compound & space group & theory & result & lab value \\
\hline
SnO & Cmce & G0W0 from r2SCAN & calculated band gap by G0W0 2.34 eV & SnO (P4/nmm): band gap 0.7 eV \\
Li2SrGeSe4(101) slab & I-42m & r2SCAN+rVV10 & surface energy 0.6 J/m2 & - \\